Simulation summary

1. Mn₃Te₄ in R-3m, rhombohedral: vdW-DF-C09 net magnetic moment 1.83 μB per atom
2. CuAu₂Zn in P4/mmm, tetragonal: MACE-MPA-0 (machine-learned potential) elastic constant C44 55.25 GPa, Poisson's ratio (Hill average) 0.408, longitudinal speed of sound in a polycrystal 3.342 km/s, transverse speed of sound in a polycrystal 1.315 km/s, elastic Debye temperature 177.8 K
3. Pt₂B in Pnnm, orthorhombic: PBEsol density of states within about 0.2 eV of the Fermi level 0.242 states/eV per atom, shear modulus (Hill average) 61.83 GPa, Young's modulus (Hill average) 171.6 GPa, Drude plasma energy (mean over directions) 5.641 eV, resistivity times mean free path, ρλ (mean over directions) 13.08 10⁻¹⁶ Ω m², Poisson's ratio (Hill average) 0.387
4. Zn₆SSe₂Te₃ in Pm, monoclinic: r2SCAN hole mass (harmonic mean over directions) 0.273 m_e
5. Al₄NP₃ in R3m, rhombohedral: PET-OMAD-S (machine-learned potential) elastic constant C44 39.72 GPa, Poisson's ratio (Hill average) 0.309, Vickers hardness (empirical estimate) 6.317 GPa, longitudinal speed of sound in a polycrystal 7.759 km/s, transverse speed of sound in a polycrystal 4.082 km/s, elastic Debye temperature 520.9 K
6. InAl₃PAs₃ in Pmm2, orthorhombic: r2SCAN+D3(BJ)-ATM lowest optical phonon at the zone centre (negative if imaginary) 61.58 cm⁻¹, mean electronic relative permittivity 8.650, long-wavelength refractive index (mean over directions) 2.941
7. BaIrNiAu in R3m, rhombohedral: rMS-RPBEl density of states within about 0.2 eV of the Fermi level 0.565 states/eV per atom, mean Fermi velocity 3.313 10⁵ m/s
8. YBr3 in C2/m: HSE06 calculated band gap 4.80 eV
9. TiRhAl₄ in Cmmm, orthorhombic: r2SCAN+SOC density of states within about 0.2 eV of the Fermi level 0.639 states/eV per atom
10. TiNiSi in P6₃mc, hexagonal: PBEsol resistivity times mean free path, ρλ (in the basal plane) 41.11 10⁻¹⁶ Ω m², resistivity times mean free path, ρλ (along c) 46.00 10⁻¹⁶ Ω m², Poisson's ratio (Hill average) 0.249, longitudinal speed of sound in a polycrystal 7.451 km/s, transverse speed of sound in a polycrystal 4.309 km/s, elastic Debye temperature 604.7 K
11. TaSiP in P4/nmm, tetragonal: SG4 density of states within about 0.2 eV of the Fermi level 0.226 states/eV per atom
12. Ba₂SrCaTe₄ in P2/m, monoclinic: PBEsol volume 37.6 Å³ per atom
13. Ag₃AuTeSe in R3, rhombohedral, (0001) in-plane biaxial strain of -1.6%: HSE06 calculated smallest direct gap 1.335 eV, energy relative to the unstrained cell 3.040 meV/atom, mean in-plane stress, positive in tension -1.299 GPa
14. SnSi2Ge3 in I-4m2: PBEsol on HSE06 bands with spin–orbit coupling electron mobility at 300 K (mean over directions) 542.4 cm²/(V s), electron mobility at 300 K (in the basal plane) 805.5 cm²/(V s), electron mobility at 300 K (along c) 16.25 cm²/(V s), electron mobility at 300 K (along the stress) 16.25 cm²/(V s), electron mobility at 300 K (across the stress, on average) 805.5 cm²/(V s), hole mobility at 300 K (mean over directions) 4086 cm²/(V s)
15. In₂GaP₃ in I-4m2, tetragonal, (001) in-plane biaxial strain of -1.5%: DD-r2SCANH calculated band gap 1.70 eV
16. TiNb5C3 in R3: r2SCAN volume 13.9 Å³ per atom
17. Sc2N in P63mc: HSE06 volume 16.0 Å³ per atom
18. Sc₂O₃ in P6₃/mmc, hexagonal: PBEsol (remark: without LO-TO splitting) highest zone-center phonon frequency 663 cm⁻¹ [observed: Sc2O3 (Ia-3): highest zone-centre phonon = 669 cm⁻¹ (powder, Raman)]
19. InAl3O6 in Cm: SOGGA volume 10.5 Å³ per atom
20. Cd₄S₃Se in P-4m2, tetragonal: r2SCAN+D3(BJ) volume 25.8 Å³ per atom
21. Pt5Cd in P4/mmm: PBEsol volume 15.5 Å³ per atom
22. MoPt5 in P-62m: r2SCAN density 19.44 g/cm³, mean distance to the nearest neighbour 2.756 Å, lattice constant a 4.809 Å, lattice constant c 4.570 Å, mean distance from the Pt site to its 12 nearest neighbours 2.785 Å
23. Sn₄S₇Se in R3m, rhombohedral: PET-OMat-S (machine-learned potential) shear modulus (Hill average) 25.38 GPa, Young's modulus (Hill average) 62.04 GPa, elastic constant C11 74.92 GPa, elastic constant C12 19.29 GPa, elastic constant C13 15.60 GPa, elastic constant C33 84.58 GPa
24. YTiSb in P4/nmm: r2SCAN+SOC density of states within about 0.2 eV of the Fermi level 0.912 states/eV per atom